Computed values

rev-vdW-DF2 run on lead selenide (Cmcm) finished: D_calc = 8.272 g/cm3, mean NN distance = 2.841 angstrom, a-axis lattice constant = 4.284 angstrom, b = 12.01 angstrom, length of lattice vector c = 4.468 angstrom, minimum pair distance r_min around Pb sites = 2.841 angstrom; vs observed: PbSe (rock-salt, Fm-3m): density 8.27 g/cm³
GGA-PBE run on Te₂SeO₉ (P3̄m1) finished: D_calc = 4.856 g/cm3, mean NN distance = 1.868 angstrom, a-axis lattice constant = 5.361 angstrom, length of lattice vector c = 6.568 angstrom, mean bond length between the Se site and its 6 nearest neighbours = 1.833 angstrom
rev-vdW-DF2 run on B₂NP (P3̄m1) finished: D_calc = 3.533 g/cm3, mean NN distance = 1.929 angstrom, a-axis lattice constant = 2.639 angstrom, length of lattice vector c = 5.190 angstrom, mean bond length between the B site and its 3 nearest neighbours = 1.848 angstrom
GGA-PBEsol run on InGa₂B₃As₂P₄ (P1) finished: D_calc = 4.533 g/cm3, mean NN distance = 2.108 angstrom, a-axis lattice constant = 6.248 angstrom, b = 6.254 angstrom, length of lattice vector c = 6.404 angstrom, mean bond length between the B site and its 4 nearest neighbours = 2.126 angstrom
GGA-PBEsol run on spinel zinc silicate finished: D_calc = 5.446 g/cm3, mean NN distance = 1.792 angstrom, a-axis lattice constant = 8.161 angstrom, mean bond length between the Zn site and its 6 nearest neighbours = 2.098 angstrom; vs observed: Zn2SiO4 (willemite, R-3): density 3.9 g/cm³
GGA-PBE run on silicon carbide (R3m) finished: D_calc = 3.047 g/cm3, mean NN distance = 1.828 angstrom, a-axis lattice constant = 2.881 angstrom, length of lattice vector c = 36.47 angstrom, mean bond length between the C site and its 4 nearest neighbours = 1.764 angstrom; vs observed: SiC (hexagonal, P63mc): density 3.2 g/cm³ (300 K)
GGA-PBE run on NbTa₅C₆ (P3̄m1) finished: D_calc = 13.20 g/cm3, mean NN distance = 2.234 angstrom, a-axis lattice constant = 3.164 angstrom, length of lattice vector c = 15.53 angstrom, mean bond length between the Nb site and its 6 nearest neighbours = 2.252 angstrom
r²SCAN run on K₂TiWO₆ (P4/mmm) finished: D_calc = 5.550 g/cm3, mean NN distance = 2.082 angstrom, a-axis lattice constant = 3.909 angstrom, length of lattice vector c = 7.949 angstrom, mean bond length between the K site and its 4 nearest neighbours = 2.705 angstrom
GGA-PBEsol run on RbK5Br6 (C2/m) finished: D_calc = 2.943 g/cm3, mean NN distance = 3.256 angstrom, a-axis lattice constant = 8.071 angstrom, b = 13.98 angstrom, length of lattice vector c = 8.069 angstrom, β (conventional cell) = 109.5 deg
GGA-PBEsol run on sinoite (disilicon dinitride oxide) finished: D_calc = 2.772 g/cm3, mean NN distance = 1.671 angstrom, a-axis lattice constant = 8.931 angstrom, b = 5.521 angstrom, length of lattice vector c = 4.868 angstrom, mean bond length between the Si site and its 4 nearest neighbours = 1.706 angstrom; vs observed: density 2.81 g/cm³ (orthorhombic, theoretical density), a = 8.891, b = 5.478, c = 4.83 Å (diffraction, on the paper's own axes)
GGA-PBEsol run on NbZr2TiO8 (C2/m) finished: D_calc = 5.244 g/cm3, mean NN distance = 2.019 angstrom, a-axis lattice constant = 9.564 angstrom, b = 6.252 angstrom, length of lattice vector c = 4.779 angstrom, β (conventional cell) = 90.56 deg
GGA-PBEsol run on MoNbCo₄ (F4̄3m) finished: D_calc = 9.894 g/cm3, mean NN distance = 2.458 angstrom, a-axis lattice constant = 6.581 angstrom, mean bond length between the Mo site and its 16 nearest neighbours = 2.758 angstrom
GGA-PBEsol run on zinc-blende Si₀.₅Sn₀.₅ finished: D_calc = 4.520 g/cm3, mean NN distance = 2.597 angstrom, a-axis lattice constant = 5.997 angstrom, minimum pair distance r_min around Sn sites = 2.597 angstrom
GGA-PBEsol run on InAlP2 (Pmn21) finished: D_calc = 3.718 g/cm3, mean NN distance = 2.405 angstrom, a-axis lattice constant = 4.004 angstrom, b = 6.932 angstrom, length of lattice vector c = 6.557 angstrom, mean distance between the P site and its first-shell neighbors = 2.421 angstrom
GGA-PBEsol run on RuCo (Pm3̄m) finished: D_calc = 11.05 g/cm3, mean NN distance = 2.500 angstrom, a-axis lattice constant = 2.886 angstrom, minimum pair distance r_min around Ru sites = 2.500 angstrom
r²SCAN run on NaAgO (I4/mmm) finished: D_calc = 4.790 g/cm3, mean NN distance = 2.148 angstrom, a-axis lattice constant = 9.415 angstrom, length of lattice vector c = 4.595 angstrom, mean bond length between the Na site and its 4 nearest neighbours = 2.325 angstrom; vs observed: a = 9.52, c = 4.617 Å (diffraction)
GGA-PBEsol run on strontium hafnium selenide (Pm3̄m) finished: D_calc = 6.095 g/cm3, mean NN distance = 2.791 angstrom, a-axis lattice constant = 5.156 angstrom, mean bond length between the Se site and its 2 nearest neighbours = 2.578 angstrom
GGA-PBEsol run on Sc₆BSnSi (P6̄) finished: D_calc = 4.057 g/cm3, mean NN distance = 2.678 angstrom, a-axis lattice constant = 7.491 angstrom, length of lattice vector c = 3.600 angstrom, mean distance between the Sc site and its first-shell neighbors = 2.995 angstrom
GGA-PBEsol run on TeSe (P1), P1 order with 33% unlike pairs finished: D_calc = 6.143 g/cm3, mean NN distance = 2.620 angstrom, a-axis lattice constant = 4.183 angstrom, b = 6.921 angstrom, length of lattice vector c = 6.928 angstrom
DFT-LDA run on HfTa₂ZrSi₄ (Pmm2) finished: D_calc = 9.457 g/cm3, mean NN distance = 2.700 angstrom, a-axis lattice constant = 2.997 angstrom, b = 8.478 angstrom, length of lattice vector c = 5.141 angstrom, mean bond length between the Zr site and its 12 nearest neighbours = 2.888 angstrom
GGA-PBE run on MnPtPd₂Fe₄ (Pmmm) finished: D_calc = 10.35 g/cm3, mean NN distance = 2.654 angstrom, a-axis lattice constant = 3.737 angstrom, b = 3.848 angstrom, length of lattice vector c = 7.656 angstrom, mean bond length between the Fe site and its 12 nearest neighbours = 2.690 angstrom
PBE+D3(BJ) run on SbScSe₂Te (R3m) finished: D_calc = 5.729 g/cm3, mean NN distance = 2.790 angstrom, a-axis lattice constant = 3.983 angstrom, length of lattice vector c = 28.62 angstrom, mean bond length between the Sc site and its 6 nearest neighbours = 2.814 angstrom
GGA-PBE run on TlReS₄ (I4₁/amd) finished: D_calc = 4.557 g/cm3, mean NN distance = 2.357 angstrom, a-axis lattice constant = 6.688 angstrom, length of lattice vector c = 16.91 angstrom, mean bond length between the Tl site and its 12 nearest neighbours = 3.727 angstrom
GGA-PBEsol run on Y₂InN₃ (Immm) finished: D_calc = 6.728 g/cm3, mean NN distance = 2.385 angstrom, a-axis lattice constant = 3.405 angstrom, b = 4.830 angstrom, length of lattice vector c = 10.05 angstrom, mean bond length between the Y site and its 6 nearest neighbours = 2.394 angstrom
GGA-PBEsol run on orthorhombic barium chloride (Pnma) finished: D_calc = 4.079 g/cm3, mean NN distance = 3.080 angstrom, a-axis lattice constant = 7.766 angstrom, b = 4.678 angstrom, length of lattice vector c = 9.334 angstrom, mean distance between the Cl site and its first-shell neighbors = 3.384 angstrom; vs observed: density 3.9 g/cm³ (298 K), a = 7.878, b = 4.731, c = 9.415 Å (diffraction, on the paper's own axes)
GGA-PBEsol run on TaNbSi₂C₄ (P3m1), 20% unlike-species pairs, P3m1 ordering finished: D_calc = 6.468 g/cm3, mean NN distance = 1.963 angstrom, a-axis lattice constant = 3.204 angstrom, length of lattice vector c = 21.84 angstrom
r²SCAN run on ordered Zr₀.₂₅Ti₀.₇₅Si (Pm) finished: D_calc = 4.638 g/cm3, mean NN distance = 2.506 angstrom
GGA-PBEsol run on Cs2SnF6 (Fm-3m) finished: D_calc = 4.346 g/cm3, mean NN distance = 2.264 angstrom, a-axis lattice constant = 9.134 angstrom, mean bond length between the Sn site and its 6 nearest neighbours = 1.985 angstrom
GGA-PBE run on Ti₂HgC₂ (P4mm) finished: D_calc = 6.164 g/cm3, mean NN distance = 2.111 angstrom, a-axis lattice constant = 4.010 angstrom, length of lattice vector c = 5.366 angstrom, mean bond length between the C site and its 4 nearest neighbours = 2.096 angstrom
GGA-PBEsol run on cubic silver oxide (Pn3̄m), (001) in-plane biaxial strain of -0.5% finished: D_calc = 7.395 g/cm3, mean NN distance = 2.037 angstrom, shortest O nearest-neighbour distance = 2.037 angstrom, distance from oxygen to the furthest atom in its first coordination sphere = 2.037 angstrom, ε⊥ (normal to the (001) plane) = 0.994 %; vs observed: unstrained Ag2O (cubic, Pn-3m): density 7.14 g/cm³ (289.65 K)
GGA-PBE run on Cs2Ni3ZrF12 (R-3m) finished: D_calc = 4.125 g/cm3, mean NN distance = 2.123 angstrom, a-axis lattice constant = 7.428 angstrom, length of lattice vector c = 19.24 angstrom, mean bond length between the Ni site and its 4 nearest neighbours = 1.996 angstrom
GGA-PBE run on B2 CoAl (Pm-3m) finished: D_calc = 6.118 g/cm3, mean NN distance = 2.474 angstrom, a-axis lattice constant = 2.857 angstrom, mean bond length between the Al site and its 8 nearest neighbours = 2.474 angstrom; vs observed: density 6.04 g/cm³, a = 2.854 Å (β)